r2SCAN+rVV10 predicts that UY3Tl4S8 (R-3m, #166) has a CBM effective mass of 1.00 mₑ.
DFT-HSE06 predicts that Sn2Mg3CuS8 (Imm2, #44) has a computed band-gap energy of 0.1 eV.
DFT-r2SCAN predicts that Heusler GaTaRu2 (Fm-3m, #225) has an avg. Bader vol. (Ru) of 17.0 Å³, an avg. Bader vol. (Ta) of 12.5 Å³ and an avg. Bader vol. (Ga) of 11.7 Å³.
DFT-r2SCAN gives YCoC6N6 (P63/mmc, #194) a C-site V_zz of -5.65 ×10²¹ V/m², a quadrupole asymmetry parameter for carbon of 0.05, a N-site V_zz of -5.36 ×10²¹ V/m², a quadrupole asymmetry parameter for nitrogen of 0.01, a magnitude of e²qQ/h at the N site of 2.65 MHz and a highest NQR transition frequency for N of 1.99 MHz.
DFT-r2SCAN gives LaCo5Si3 (Cmcm) a mean net atomic charge of La from Bader analysis of 1.58 e, a mean net atomic charge of Co from Bader analysis of -0.32 e and a mean net atomic charge of Si from Bader analysis of 0.01 e.
DFT-r2SCAN gives ZrYAs2 (R-3m, #166) a DOS(E_F) of 0.44 per eV per atom.
DFT-r2SCAN gives Y4MgZn2Ga (R-3m) a magnitude of e²qQ/h at the Zn site of 3.35 MHz, a highest NQR transition frequency for Zn of 1.01 MHz, a Ga-site V_zz of 0.24 ×10²¹ V/m², a quadrupole asymmetry parameter for gallium of 0.00, a magnitude of e²qQ/h at the Ga site of 0.989 MHz and a highest NQR transition frequency for Ga of 0.495 MHz.
DFT-r2SCAN gives YbKS2 (R-3m, #166) a modulus of rigidity (G) of 28.4 GPa, a Young's modulus E of 70.4 GPa, a transverse contraction ratio of 0.24, a ρ of 4.54 g/cc, a K of 45.1 GPa and a universal anisotropy index (5G_V/G_R + K_V/K_R − 6) of 0.54.
r2SCAN+rVV10 gives Ag3Sb4Te8 (C2/m) a ρλ product along the least favorable axis of 34.2 ×10⁻¹⁶ Ω m².
r2SCAN+rVV10 gives Al2GaCsI8 (R-3, #148) a mean net atomic charge of Cs from Bader analysis of 0.85 e, a mean net atomic charge of Ga from Bader analysis of 0.59 e, a mean net atomic charge of Al from Bader analysis of 2.19 e and a mean net atomic charge of I from Bader analysis of -0.73 e.
DFT-r2SCAN predicts that CrCuBaS3 (Cmcm, #63) has a magnetization M of 0.5 μ_B/atom.
DFT-r2SCAN gives Y4CoRu (C2/c) a plasma energy ħω_p of 2.09 eV, an rms band velocity at the Fermi level of 2.37 ×10⁵ m/s, a ρ·λ of 29.5 ×10⁻¹⁶ Ω m², a minimum unscreened plasma frequency of 1.76 eV, a largest principal plasma frequency of 2.38 eV and a ρλ product along the best axis of 23.1 ×10⁻¹⁶ Ω m².
DFT-r2SCAN predicts that Sr2ScIr4Sn3 (P-4m2) has an ε″ (interband, 0.5 eV) of 49, an ε″ (interband, 0.75 eV) of 29, an ε″ (interband, 1 eV) of 27, an ε″ (interband, 1.25 eV) of 24, an ε″ (interband, 1.5 eV) of 18 and an ε″ (interband, 2 eV) of 15.
r2SCAN+rVV10 predicts that Pb3Sb8S15 (C2/c, #15) has a computed minimum vertical band gap in the presence of SOC of 1.73 eV. Experimentally, it has a band gap of 1.63 eV (powder, diffuse reflectance absorption edge).
DFT-r2SCAN gives Pd4Pt4Ga (I4/mmm) a 4d orbital population per Pd atom (occupied states) of 9.2, a DOS-weighted average of E − E_F over occupied Pd 4d states of -2.89 eV, a 5d orbital population per Pt atom (occupied states) of 9.0, a DOS-weighted average of E − E_F over occupied Pt 5d states of -3.14 eV, a 4s orbital population per Ga atom (occupied states) of 1.1 and a DOS-weighted average of E − E_F over occupied Ga 4s states of -7.37 eV.
r2SCAN+rVV10 predicts that La4Bi2N (I4/mmm) has an unscreened Drude ħω_p of 2.78 eV, a smallest principal Drude plasma energy ħω_p of 2.23 eV, a lowest volume plasmon energy E_p of 10.88 eV, a percentage of solar radiation absorbed by an opaque slab of 59 %, a VLT (10 nm film) of 43 % and a width of the energy range where the principal components of Re ε differ in sign of 0.00 eV.
DFT-r2SCAN predicts that BaMg4Sn3 (P4/mmm) has a color coordinate L* of 79, a CIELAB a* of -2, a b* (CIELAB color) of -5 and a CIE 1976 a,b chroma of 5.
DFT-r2SCAN predicts that RhNiFeNb (Pmmm, #47) has a DOS(E_F) of 0.36 per eV per atom.
r2SCAN+rVV10 gives Sc2SrSe4 (P2/m, #10) a 3d orbital population per Sc atom (occupied states) of 1.6, a 4p orbital population per Se atom (occupied states) of 4.9 and a DOS-weighted average of E − E_VBM over occupied Se 4p states of -2.27 eV.
DFT-r2SCAN predicts that the 197Au Mössbauer spectrum of ZnAuAgY (F-43m, #216) has a quadrupolar splitting for Au of 0.00 mm/s.
DFT-r2SCAN gives HoPdZn (P-62m) a stiffness matrix element C11 of 137 GPa, a stiffness matrix element C12 of 79.6 GPa, a stiffness matrix element C13 of 87.7 GPa, a stiffness matrix element C33 of 116 GPa and a stiffness matrix element C44 of 32.0 GPa.
r2SCAN+rVV10 gives NbZr2Te6 (C2/m, #12) a stiffness matrix element C46 of 10.3 GPa.
DFT-r2SCAN gives NpSrLiO5 (C2/c, #15) a Li-site V_zz of 0.069 ×10²¹ V/m², a quadrupole asymmetry parameter for lithium of 0.61, a magnitude of e²qQ/h at the Li site of 0.067 MHz, a highest NQR transition frequency for Li of 0.035 MHz, a Sr-site V_zz of 12.8 ×10²¹ V/m² and a quadrupole asymmetry parameter for strontium of 0.37.
r2SCAN+rVV10 predicts that Fr2UTe4 (I4/mmm) has a DOS-weighted average of E − E_F over occupied Te 5p states of -1.70 eV.